Q: What does r2SCAN give for Fe7 N2 Ni1 (I4/mmm, tetragonal)?
A: The mass density is 7.346 g/cc, the average nearest-neighbour interatomic distance is 2.031 Å, the unit-cell edge length c is 7.394 Å and the mean bond length between the Ni site and its 2 nearest neighbours is 1.825 Å.

Experimentally, unstrained V2MoO8 (Cmm2) has a volume of 13.18 Å³/atom (diffraction).
Q: What does PBEsol give for V2MoO8 (Cmm2) (-1% uniaxial strain along [100])?
A: The cell volume per atom is 12.9 Å³/atom.

Q: What does r2SCAN give for K2NaN9 (C2/m)?
A: The mean clamped-ion dielectric constant is 2.198 and the directionally averaged long-wavelength refractive index is 1.482.

Task: estimate the TPSS result for Ir1 O4 W1 (I4₁md, tetragonal).
Answer: density of states within about 0.4 eV of the Fermi energy 0.453 states/eV per atom

Task: estimate the r2SCAN result for As2 Fe2 O7 (C2/m, monoclinic) (remark: doubtful: it relaxed to a cell whose proportions differ from the given one's by over 8%).
Answer: maximum site-projected spin moment 3.583 Bohr magnetons

Q: What does r2SCAN give for In1 N4 Sc1 Y2 (Cmmm, orthorhombic) (+2.4% biaxial strain in the (001) plane)?
A: The strain-induced change in total energy is 18.11 meV/atom and the mean biaxial stress (tension positive) is 8.696 GPa.

Task: estimate the LDA result for Nb1 Sb4 (C2/c, monoclinic).
Answer: density of states within about 0.2 eV of the Fermi energy 0.502 states/eV per atom

Q: What does r2SCAN give for K1 Na1 O4 Sb2 (C2, monoclinic)?
A: The directionally averaged hole effective mass (harmonic mean) is 1.511 m_0 and the highest phonon frequency at q = 0 for the cell used in the calculation is 616.0 1/cm.

Q: What does LDA give for Cd2 Hf1 O4 (C2/m, monoclinic) (+1.5% biaxial strain in the (001) plane)?
A: The strain-induced change in total energy is 2.383 meV/atom and the mean biaxial stress (tension positive) is 2.164 GPa.

Task: estimate the PBEsol result for HgBe3S2Se2 (Pmm2) (-0.8% biaxial strain in the (001) plane).
Answer: cell volume per atom 17.8 Å³/atom

Task: estimate the SOGGA result for Nb1 O6 Rb2 Ta1 (Imm2, orthorhombic) (remark: doubtful: it includes the strain energy of another functional's geometry).
Answer: ΔHf -2.56 eV per atom

Q: What does rVV10 give for H1 Se2 Ta1 (R3m, rhombohedral) (remark: without LO-TO splitting)?
A: The highest phonon wavenumber at q = 0 (without LO–TO splitting) is 1188 1/cm.